Calculations on trigonal Nb<sub>3</sub>VSe<sub>8</sub> [P3m1] with PBE+D3(BJ) yield a N(E) within ~0.4 eV of E<sub>F</sub> of 0.652 states/eV per atom, a spin polarization ratio near the Fermi energy of -8.18 % and a maximum local spin moment of 0.836 Bohr magnetons.

With HSE06@PBE, we obtain for a (110)-oriented surface of AlAs (aluminium arsenide) (4.0-Å-thick slab) an E<sub>vac</sub> − E<sub>CBM</sub> of 3.40 eV. When AlAs (zincblende, F-43m) is measured, the electron affinity is 3.5 eV (298 K).

Calculations on the (0001) surface of 4H-Ag [P63/mmc] (11.7 Å film) with PBE (remark: doubtful: it includes the strain energy of another functional's geometry) yield a γ<sub>surf</sub> of 0.73 J m⁻². As measured, Ag (Fm-3m) has a mean surface energy of 1.13 J/m².

Calculations on orthorhombic SnGe<sub>2</sub>SiO<sub>8</sub> [Cmm2] with TPSS yield a computed maximum bandgap in the neighbourhood of the Fermi energy of 1.548 eV and a computed gap between the highest occupied and lowest unoccupied levels of 1.548 eV.

With LAK, we obtain for a neutral missing phosphorus atom (v<sub>P</sub>) (site 2 of 3) in a sheet of SiP (silicon monophosphide) (Si-rich environment, 36 atoms per supercell) (remark: doubtful: it includes the strain energy of another functional's geometry) a formation energy E<sub>f</sub> of 2.73 eV.

With r2SCAN, we obtain for WGeSi [I4mm] (remark: doubtful: it includes the strain energy of another functional's geometry) an E<sub>f</sub> of -0.07 eV/atom.

With r2SCAN, we obtain for a (0001)-oriented surface of trigonal CoNi<sub>2</sub> [P-3m1] (6.0-Å-thick slab) a vacuum work function of 4.70 eV.

With LDA, we obtain for a (001)-oriented surface of orthorhombic Mo<sub>2</sub>C (molybdenum hemicarbide) [Pbcn] (10.4-Å-thick slab) a N(E) within ~0.2 eV of E<sub>F</sub> of 0.709 states/eV per atom.

Calculations on IrPtRh2Ni2Al6 [I4mm] with LDA (remark: doubtful: the average over energy may be far from the value at the Fermi level itself, and can even change the other way) yield a N(E) within ~0.4 eV of E<sub>F</sub> of 0.382 states/eV per atom.

With r²SCAN+D4, we obtain for a 2D sheet of monoclinic InGa<sub>5</sub>Te<sub>6</sub> [Cm] (2-layer) an E<sub>vac</sub> − E<sub>CBM</sub> of 3.64 eV.

With MACE-MPA-0+D3(BJ) (machine-learned potential), we obtain for a neutral missing gallium atom (v<sub>Ga</sub>) (site 1 of 3) in monoclinic ordered In<sub>0.5</sub>Ga<sub>0.5</sub>P [Cm] (relative to the pure elements, supercell of 36 atoms) a formation energy E<sub>f</sub> of 2.80 eV.

With WC, we obtain for tetragonal SrCaZrRuO<sub>6</sub> [I-4] (remark: doubtful: it includes the strain energy of another functional's geometry) an E<sub>f</sub> of -2.74 eV/atom.

With PBE, we obtain for monoclinic SnSiS<sub>2</sub>Se<sub>2</sub> [C2] (remark: doubtful: it includes the strain energy of another functional's geometry) an E<sub>f</sub> of -0.43 eV/atom.

With r2SCAN, we obtain for tetragonal Sr<sub>2</sub>ZrRuO<sub>6</sub> [I4/m] a N(E) within ~0.4 eV of E<sub>F</sub> of 0.231 states/eV per atom, a spin polarization ratio near the Fermi energy of -99.22 % and a maximum local spin moment of 1.459 Bohr magnetons.

With PBEsol, we obtain for rhombohedral AgHF<sub>2</sub> (silver hydrogen difluoride) [R-3m] an E<sub>f</sub> of -1.27 eV/atom.

With PBE, we obtain for a zinc substitutional on nickel (Zn<sub>Ni</sub>) in fluorite-type nickel disilicide (25% Zn doping) a N(E) within ~0.4 eV of E<sub>F</sub> of 0.410 states/eV per atom.

Calculations on an aluminum substitutional on silicon (Al<sub>Si</sub>) in cubic HfSiO<sub>4</sub> (hafnium(IV) silicate) [F-43m] (1 of 4 replaced) with PBEsol yield a computed maximum bandgap in the neighbourhood of the Fermi energy of 4.759 eV and a computed gap between the highest occupied and lowest unoccupied levels of 0.000 eV. Experiment gives undoped HfSiO4 (amorphous) a band gap of 6.0 eV.

With PBE+D3(BJ), we obtain for a 2D sheet of monoclinic TaNbS<sub>2</sub>Se<sub>2</sub> [Cm] (layer count 1) a N(E) within ~0.2 eV of E<sub>F</sub> of 0.714 states/eV per atom.

Calculations on a neutral missing phosphorus atom (v<sub>P</sub>) in trigonal In<sub>3</sub>PAs<sub>2</sub> [P3m1] (calculated in a cell of 24 atoms) with PBE (remark: doubtful: the moment doesn't fit the electron count, so bands are partly filled on this k-mesh) yield a total spin magnetic moment of the cell of 0.758 Bohr magnetons and a maximum local spin moment of 0.052 Bohr magnetons.

Calculations on an aluminum substitutional on germanium (Al<sub>Ge</sub>) (next to 2 S and 1 Se) in a sheet of ordered GeS<sub>0.5</sub>Se<sub>0.5</sub> (25% Al doping) with PBE (remark: doubtful) yield a vacuum work function of 3.81 eV.

With PBEsol, we obtain for trigonal Ga<sub>3</sub>P<sub>2</sub>As [P3m1] an a-axis lattice constant of 3.896 Å and a c of 9.544 Å.

With PET-OMat-S (machine-learned potential), we obtain for Ag5Bi [R32] an elastic stiffness coefficient c<sub>44</sub> of 21.71 GPa and a highest phonon frequency at q = 0 for the cell used in the calculation of 131.2 cm-1.

Calculations on an antimony substitutional on selenium (Sb<sub>Se</sub>) in beta-gold monoselenide (1 of 18 replaced) with MACE-MPA-0 (machine-learned potential) (remark: doubtful: it includes the strain energy of another functional's geometry) yield a substitution energy of 0.61 eV.

With AM05, we obtain for a neutral missing vanadium atom (Va<sub>V</sub>) in rutile vanadium(IV) oxide [P4<sub>2</sub>/mnm] (calculated in a cell of 24 atoms) a N(E) within ~0.4 eV of E<sub>F</sub> of 0.393 states/eV per atom, a spin polarization ratio near the Fermi energy of 5.02 % and a maximum local spin moment of 0.169 Bohr magnetons.

Calculations on a (11-20)-oriented surface of hexagonal Al<sub>2</sub>CO (aluminium monoxycarbide) [P-6m2] (5.2-Å-thick slab) with PBE (remark: doubtful: it includes the strain energy of another functional's geometry) yield a γ<sub>surf</sub> of 1.29 J m⁻².

With PBE, we obtain for a gallium substitutional on lead (Ga<sub>Pb</sub>) in rhombohedral PbNi<sub>3</sub>SnS<sub>2</sub> [R-3m] (1 of 4 replaced) (remark: doubtful) a N(E) within ~0.4 eV of E<sub>F</sub> of 0.511 states/eV per atom.

Calculations on monoclinic Ge<sub>9</sub>Sn<sub>2</sub>Si [Cm] with GFN1-xTB (tight binding) yield a bulk modulus B of 69 GPa.

With PBE, we obtain for I substituting for Te (site 2 of 3) in a sheet of Bi2Sb2Se3Te3 (1 in 6) (remark: doubtful) a total spin magnetic moment of the cell of 0.217 Bohr magnetons and a maximum local spin moment of 0.011 Bohr magnetons.

With LDA, we obtain for tetragonal YB<sub>4</sub> (yttrium tetraboride) [P4/mbm] an a-axis lattice constant of 7.013 Å and a c of 3.960 Å. When it is measured, a = 7.09, c = 4.01 Å (tetragonal D1e).

Calculations on a neutral missing germanium atom (v<sub>Ge</sub>) in trigonal Pb<sub>3</sub>C<sub>2</sub>Ge [P3m1] (relative to the pure elements, supercell of 24 atoms) with PBE+D3(BJ) (remark: doubtful: it includes the strain energy of another functional's geometry) yield a formation energy E<sub>f</sub> of -1.20 eV.

Calculations on a 2D sheet of orthorhombic WTe<sub>2</sub> (tungsten(IV) telluride) [Pmn2<sub>1</sub>] (layer count 1) with LDA yield a vacuum work function of 4.64 eV. When WTe2 (Pmn21) is measured, the work function is 4.9 eV ((001) face, laser ARPES).

Calculations on a (0001)-oriented surface of trigonal SnO<sub>2</sub> (tin(IV) oxide) [P3<sub>1</sub>21] (8.3-Å-thick slab) with r2SCAN yield a computed VBM–CBM gap of 2.24 eV. Measurements on bulk SnO2 (P42/mnm) find a band gap of 3.6 eV (300 K, optical).